First-principles data

Compound  Symmetry  Functional  ΔE_f [eV atom⁻¹]  measured
Ga-Pb-Bi compound Ga9Pb2Bi9  R3m  r²SCAN  0.01  -
LiMnO2  Pmma  r2SCAN+U  -2.11  LiMnO2 (Pmmn): formation enthalpy -839.4 kJ/mol (powder, 300 K)
PtIBr  P3m1  r2SCAN+D4  -0.20  -
cesium holmium telluride Cs5HoTe4  P-4m2  GGA-PBE  -1.12  -